Relaxed structures from a DFT study of H on O's site in La2O3 (Ia-3)

They can include metastable forms and reference structures, such as a clean host or a free molecule. Learned potentials proposed many of the starting structures, and made any amorphous part.

A periodic cell (HLa32O47, charge -1), relaxed in HSE06 with forces of up to 0.14 eV/Å left:
80
Lattice="0 0 -11.3787 0 11.3787 0 11.3787 0 0" pbc="T T T"
La 5.688 0.009 -11.359
La 8.516 2.5 -11.362
La 2.839 3.194 -11.374
La 8.525 8.206 -11.373
La 2.84 8.85 -11.368
La 0 5.705 -11.327
O 4.085 1.469 -10.208
O 7.267 4.227 -10.218
O 1.584 7.163 -10.205
O 9.794 9.919 -10.225
O 10.207 1.568 -9.915
O 1.153 4.087 -9.889
O 4.216 4.566 -9.898
O 6.852 7.269 -9.928
O 4.517 9.799 -9.918
O 7.145 1.142 -9.792
O 9.911 6.863 -9.766
O 1.45 10.225 -9.775
La 0.018 8.499 -8.857
La 5.624 2.912 -8.819
La 2.566 5.63 -8.474
La 8.217 5.669 -8.523
La 3.185 11.375 -8.518
La 8.836 11.366 -8.548
La 11.372 2.838 -8.179
La 5.697 8.531 -8.211
O 4.221 6.938 -7.291
O 7.151 10.204 -7.255
O 1.474 1.17 -7.202
O 4.596 1.482 -7.171
O 6.939 4.079 -7.167
O 9.926 4.497 -7.241
O 10.201 9.749 -7.159
O 1.174 7.258 -7.122
O 9.794 1.409 -6.855
O 1.512 4.211 -6.878
O 7.28 7.138 -6.882
O 4.103 9.91 -6.85
La 2.953 2.654 -5.784
La 5.635 5.623 -5.769
La 11.348 11.282 -5.783
La 8.532 3.154 -5.674
La 2.845 8.209 -5.682
La 8.511 8.82 -5.683
La 5.673 11.356 -5.679
La 0.055 5.617 -5.602
O 7.257 1.432 -4.511
O 4.196 4.217 -4.491
O 9.786 7.14 -4.489
O 1.58 9.97 -4.525
H 0.964 1.467 -4.195
O 10.15 4.078 -4.185
O 4.503 7.254 -4.236
O 6.849 9.761 -4.215
O 4.168 1.171 -4.119
O 7.152 4.5 -4.11
O 1.455 6.928 -4.071
O 9.907 10.21 -4.137
La 5.687 2.84 -3.175
La 11.361 8.543 -3.164
La 3.128 5.627 -2.887
La 8.837 5.684 -2.849
La 2.54 11.357 -2.818
La 8.204 11.372 -2.84
La 0.004 2.961 -2.467
La 5.664 8.503 -2.52
O 9.902 1.153 -1.571
O 7.145 6.86 -1.6
O 4.211 10.228 -1.598
O 4.519 4.097 -1.481
O 1.448 4.595 -1.464
O 1.173 9.803 -1.454
O 6.848 1.568 -1.448
O 10.207 7.286 -1.445
O 1.575 1.486 -1.226
O 4.096 7.161 -1.154
O 7.259 9.915 -1.153
O 9.794 4.231 -1.141
La 11.37 0.01 -0.01
La 5.681 5.688 -0.022

A periodic cell (HLa32O47, net moment 1 μB), relaxed in HSE06:
80
Lattice="0 0 -11.3787 0 11.3787 0 11.3787 0 0" pbc="T T T"
La 8.515 2.494 -11.356
La 11.377 5.685 -11.371
La 8.526 8.198 -11.37
La 2.847 8.845 -11.358
La 11.373 11.369 -11.364
O 4.078 1.452 -10.23
O 7.263 4.221 -10.205
O 1.574 7.151 -10.209
O 9.803 9.902 -10.214
O 10.224 1.572 -9.907
O 1.157 4.096 -9.918
O 6.842 7.258 -9.909
O 4.521 9.79 -9.911
O 7.135 1.155 -9.8
O 4.214 4.524 -9.803
O 9.913 6.839 -9.777
O 1.459 10.213 -9.773
La 5.687 2.849 -8.874
La 11.368 8.528 -8.852
La 2.509 5.689 -8.534
La 8.2 5.663 -8.512
La 3.163 11.368 -8.531
La 8.842 11.362 -8.548
La 11.375 2.834 -8.193
La 5.681 8.52 -8.201
O 9.925 4.507 -7.251
O 4.22 6.843 -7.263
O 7.13 10.202 -7.271
O 1.461 1.184 -7.193
O 4.525 1.584 -7.169
O 6.84 4.083 -7.143
O 1.164 7.284 -7.148
O 10.185 9.798 -7.133
O 9.769 1.443 -6.93
O 1.603 4.228 -6.85
O 4.089 9.908 -6.858
O 7.265 7.132 -6.849
La 2.929 2.547 -5.765
La 0 5.696 -5.685
La 5.706 5.675 -5.684
La 2.839 8.21 -5.682
La 8.51 8.838 -5.681
La 5.677 11.356 -5.687
La 11.27 11.368 -5.676
La 8.592 3.113 -5.624
O 7.184 1.457 -4.548
O 4.109 4.229 -4.54
O 9.789 7.139 -4.528
O 1.566 9.971 -4.496
H 1.27 1.654 -4.231
O 10.258 4.172 -4.199
O 4.529 7.279 -4.221
O 6.839 9.796 -4.23
O 4.165 1.168 -4.121
O 7.163 4.51 -4.086
O 1.468 6.87 -4.107
O 9.891 10.119 -4.099
La 5.679 2.837 -3.177
La 11.373 8.522 -3.163
La 8.249 0.048 -2.893
La 3.169 5.691 -2.843
La 8.861 5.697 -2.846
La 2.553 11.321 -2.802
La 11.261 2.833 -2.483
La 5.707 8.533 -2.508
O 1.442 4.538 -1.583
O 7.148 6.852 -1.579
O 4.224 10.211 -1.583
O 9.889 1.142 -1.482
O 6.839 1.589 -1.466
O 4.51 4.106 -1.465
O 10.211 7.263 -1.45
O 1.179 9.778 -1.441
O 1.56 1.456 -1.242
O 9.785 4.2 -1.164
O 4.103 7.148 -1.153
O 7.278 9.914 -1.155
La 2.826 3.175 -0.02
La 5.685 5.683 0
La 5.701 11.371 -0.005

A periodic cell (HLa32O47, charge +1), relaxed in DD-RSH-CAM:
80
Lattice="0 0 -11.3787 0 11.3787 0 11.3787 0 0" pbc="T T T"
La 8.512 2.491 -11.361
La 5.683 5.684 -11.374
La 8.524 8.192 -11.373
La 2.844 8.85 -11.356
La 5.688 11.373 -11.368
La 11.369 11.369 -11.374
La 11.375 5.701 -11.35
O 4.093 1.454 -10.217
O 7.264 4.217 -10.211
O 1.575 7.151 -10.202
O 9.795 9.914 -10.216
O 10.212 1.568 -9.907
O 1.159 4.097 -9.905
O 6.847 7.26 -9.91
O 4.515 9.794 -9.908
O 7.147 1.156 -9.799
O 4.216 4.518 -9.801
O 9.91 6.852 -9.788
O 1.455 10.22 -9.787
La 5.691 2.852 -8.885
La 11.376 8.517 -8.878
La 2.504 5.685 -8.527
La 8.192 5.679 -8.528
La 3.178 11.363 -8.537
La 8.85 11.372 -8.547
La 11.375 2.836 -8.179
La 5.681 8.523 -8.193
O 9.915 4.507 -7.252
O 4.217 6.851 -7.258
O 7.145 10.206 -7.26
O 1.468 1.162 -7.201
O 4.534 1.593 -7.161
O 10.209 9.778 -7.152
O 6.85 4.099 -7.148
O 1.156 7.269 -7.142
O 4.102 9.913 -6.853
O 9.798 1.428 -6.845
O 1.594 4.215 -6.846
O 7.266 7.146 -6.849
La 2.94 2.539 -5.77
La 11.327 11.271 -5.776
La 8.527 3.167 -5.68
La 0.001 5.684 -5.68
La 5.695 5.691 -5.684
La 2.845 8.19 -5.685
La 8.504 8.85 -5.678
La 5.686 11.357 -5.685
O 7.244 1.452 -4.517
O 4.112 4.223 -4.538
O 9.79 7.141 -4.516
O 1.573 9.961 -4.51
H 1.136 1.634 -4.244
O 10.234 4.076 -4.206
O 4.518 7.266 -4.217
O 6.841 9.79 -4.222
O 4.159 1.176 -4.126
O 7.157 4.512 -4.101
O 1.456 6.867 -4.1
O 9.911 10.215 -4.126
La 5.678 2.84 -3.177
La 11.368 8.53 -3.171
La 3.178 5.693 -2.841
La 8.859 5.697 -2.84
La 2.557 11.309 -2.787
La 8.184 11.375 -2.84
La 5.694 8.514 -2.499
La 11.309 2.91 -2.409
O 9.902 1.175 -1.568
O 1.442 4.535 -1.561
O 7.152 6.844 -1.579
O 4.218 10.206 -1.58
O 6.838 1.571 -1.46
O 4.51 4.109 -1.467
O 10.208 7.268 -1.457
O 1.177 9.784 -1.449
O 1.569 1.462 -1.243
O 4.104 7.148 -1.159
O 7.261 9.91 -1.161
O 9.798 4.218 -1.148
La 2.842 3.181 0

A periodic cell (HLa32O47, charge -1), relaxed in DD-RSH-CAM:
80
Lattice="0 0 -11.3787 0 11.3787 0 11.3787 0 0" pbc="T T T"
La 8.521 2.504 -11.359
La 0 5.714 -11.359
O 4.112 1.479 -10.222
O 7.259 4.24 -10.207
O 1.575 7.177 -10.218
O 9.794 9.92 -10.213
O 10.217 1.58 -9.894
O 1.156 4.128 -9.904
O 6.859 7.27 -9.928
O 4.533 9.801 -9.932
O 7.151 1.16 -9.805
O 4.225 4.561 -9.844
O 9.913 6.873 -9.785
O 1.462 10.217 -9.799
La 5.671 2.87 -8.862
La 0.01 8.534 -8.87
La 8.864 0.001 -8.54
La 2.529 5.702 -8.54
La 8.212 5.68 -8.533
La 3.206 11.374 -8.531
La 0.018 2.837 -8.186
La 5.7 8.532 -8.209
O 1.505 1.199 -7.261
O 4.235 6.873 -7.281
O 7.175 10.182 -7.28
O 4.642 1.458 -7.21
O 6.892 4.1 -7.157
O 9.937 4.517 -7.248
O 10.23 9.801 -7.154
O 1.169 7.267 -7.147
O 9.808 1.441 -6.852
O 1.597 4.243 -6.889
O 7.278 7.136 -6.883
O 4.118 9.886 -6.863
La 3.002 2.713 -5.856
La 8.542 3.173 -5.675
La 5.708 5.69 -5.708
La 2.852 8.195 -5.693
La 8.538 8.841 -5.69
La 11.367 11.338 -5.733
La 5.688 11.354 -5.681
La 0.033 5.635 -5.639
O 1.604 9.954 -4.558
O 7.298 1.446 -4.515
O 4.181 4.239 -4.545
O 9.806 7.118 -4.52
O 10.156 4.102 -4.176
O 4.528 7.267 -4.231
O 6.864 9.761 -4.222
O 4.272 1.126 -4.119
O 7.154 4.522 -4.112
O 1.471 6.878 -4.099
O 9.87 10.116 -4.144
H 0.236 0.874 -3.627
La 5.689 2.823 -3.186
La 0.001 8.549 -3.188
La 2.499 0.045 -2.862
La 3.163 5.65 -2.865
La 8.235 11.377 -2.852
La 8.856 5.7 -2.846
La 11.352 2.896 -2.46
La 5.673 8.539 -2.515
O 7.144 6.875 -1.591
O 4.195 10.245 -1.599
O 9.842 1.164 -1.474
O 6.84 1.578 -1.462
O 4.534 4.111 -1.475
O 1.457 4.591 -1.503
O 10.208 7.295 -1.462
O 1.165 9.802 -1.464
O 1.571 1.497 -1.152
O 4.1 7.159 -1.168
O 7.263 9.922 -1.167
O 9.794 4.245 -1.145
La 5.688 0.014 -0.013
La 11.372 0.013 -0.015
La 2.838 3.204 -0.002
La 5.685 5.695 -0.017
La 8.528 8.207 -0.001
La 2.839 8.884 -0.016

A periodic cell (HLa32O47, charge -1), relaxed in DD-RSH-CAM:
80
Lattice="0 0 -11.3787 0 11.3787 0 11.3787 0 0" pbc="T T T"
La 5.685 0.012 -11.361
La 8.516 2.497 -11.363
La 2.841 3.202 -11.374
La 8.524 8.2 -11.375
La 2.839 8.854 -11.364
La 0.006 5.708 -11.326
O 4.089 1.473 -10.205
O 7.264 4.228 -10.214
O 1.578 7.166 -10.202
O 9.797 9.916 -10.222
O 10.202 1.566 -9.916
O 1.158 4.09 -9.888
O 4.216 4.559 -9.893
O 6.853 7.269 -9.927
O 4.518 9.805 -9.916
O 7.149 1.14 -9.8
O 9.912 6.867 -9.772
O 1.452 10.219 -9.776
La 0.019 8.499 -8.858
La 5.628 2.909 -8.825
La 3.189 0 -8.519
La 2.555 5.634 -8.475
La 8.213 5.675 -8.521
La 8.842 11.368 -8.549
La 11.372 2.837 -8.18
La 5.69 8.529 -8.202
O 4.22 6.936 -7.285
O 7.156 10.196 -7.257
O 1.474 1.17 -7.211
O 4.598 1.481 -7.173
O 6.939 4.085 -7.167
O 9.923 4.491 -7.243
O 10.201 9.755 -7.159
O 1.177 7.253 -7.122
O 9.798 1.41 -6.855
O 1.512 4.209 -6.887
O 7.273 7.139 -6.882
O 4.102 9.915 -6.849
La 2.963 2.667 -5.8
La 5.635 5.622 -5.765
La 11.342 11.272 -5.787
La 8.532 3.163 -5.674
La 2.844 8.203 -5.684
La 8.507 8.823 -5.679
La 5.676 11.357 -5.681
La 0.056 5.607 -5.6
O 7.258 1.434 -4.508
O 4.198 4.217 -4.49
O 9.789 7.141 -4.487
O 1.58 9.977 -4.521
H 0.975 1.471 -4.196
O 10.137 4.084 -4.18
O 4.495 7.251 -4.236
O 6.853 9.76 -4.214
O 4.177 1.171 -4.124
O 7.151 4.497 -4.111
O 1.453 6.935 -4.077
O 9.905 10.202 -4.138
La 5.684 2.838 -3.179
La 11.367 8.541 -3.169
La 3.131 5.626 -2.889
La 8.838 5.693 -2.851
La 2.546 11.354 -2.812
La 8.2 11.371 -2.842
La 11.374 2.961 -2.458
La 5.668 8.498 -2.518
O 9.896 1.147 -1.56
O 7.145 6.863 -1.593
O 4.211 10.219 -1.595
O 6.849 1.566 -1.45
O 4.515 4.097 -1.48
O 1.445 4.585 -1.46
O 1.174 9.805 -1.452
O 10.206 7.285 -1.444
O 1.575 1.482 -1.229
O 4.099 7.163 -1.157
O 7.255 9.914 -1.156
O 9.797 4.236 -1.145
La 11.371 0.008 -0.005
La 5.672 5.69 -0.02

A periodic cell (HLa32O47, net moment 1 μB), relaxed in DD-RSH-CAM with forces of up to 0.18 eV/Å left:
80
Lattice="0 0 -11.3787 0 11.3787 0 11.3787 0 0" pbc="T T T"
La 8.517 2.484 -11.353
La 11.375 5.686 -11.371
La 8.529 8.191 -11.371
La 2.839 8.85 -11.357
La 11.369 11.368 -11.363
O 4.081 1.451 -10.227
O 7.258 4.219 -10.204
O 1.568 7.149 -10.207
O 9.805 9.9 -10.207
O 10.221 1.565 -9.905
O 1.159 4.1 -9.92
O 6.847 7.255 -9.91
O 4.515 9.793 -9.911
O 7.136 1.156 -9.804
O 4.213 4.523 -9.809
O 9.914 6.843 -9.778
O 1.457 10.209 -9.775
La 5.685 2.852 -8.883
La 11.371 8.527 -8.856
La 2.506 5.688 -8.535
La 8.196 5.658 -8.513
La 3.161 11.365 -8.535
La 8.849 11.365 -8.542
La 11.376 2.829 -8.191
La 5.679 8.516 -8.198
O 4.217 6.846 -7.258
O 7.127 10.197 -7.268
O 1.462 1.188 -7.189
O 4.53 1.576 -7.179
O 9.928 4.502 -7.244
O 6.839 4.089 -7.149
O 1.169 7.28 -7.149
O 10.178 9.795 -7.135
O 9.772 1.443 -6.933
O 1.602 4.229 -6.858
O 7.264 7.132 -6.854
O 4.093 9.909 -6.864
La 2.949 2.552 -5.787
La 0.004 5.694 -5.678
La 5.71 5.675 -5.686
La 2.84 8.207 -5.684
La 8.508 8.843 -5.677
La 5.681 11.356 -5.684
La 11.264 11.351 -5.695
La 8.591 3.125 -5.623
O 7.185 1.457 -4.542
O 4.118 4.232 -4.541
O 9.793 7.14 -4.528
O 1.564 9.98 -4.488
H 1.268 1.668 -4.228
O 10.254 4.179 -4.193
O 4.528 7.276 -4.223
O 6.839 9.8 -4.227
O 4.163 1.169 -4.132
O 7.163 4.505 -4.087
O 1.474 6.874 -4.111
O 9.887 10.11 -4.103
La 5.674 2.833 -3.187
La 11.375 8.523 -3.173
La 8.238 0.043 -2.888
La 8.869 5.701 -2.851
La 3.178 5.695 -2.842
La 2.557 11.315 -2.79
La 11.252 2.849 -2.451
La 5.708 8.529 -2.502
O 1.45 4.548 -1.572
O 7.15 6.853 -1.576
O 4.223 10.205 -1.58
O 9.882 1.144 -1.474
O 6.84 1.585 -1.468
O 4.509 4.111 -1.468
O 10.21 7.262 -1.453
O 1.179 9.779 -1.44
O 1.553 1.456 -1.247
O 9.781 4.204 -1.162
O 4.106 7.151 -1.153
O 7.268 9.909 -1.148
La 2.826 3.181 -0.022
La 5.684 5.685 0
La 5.698 11.372 -0.006
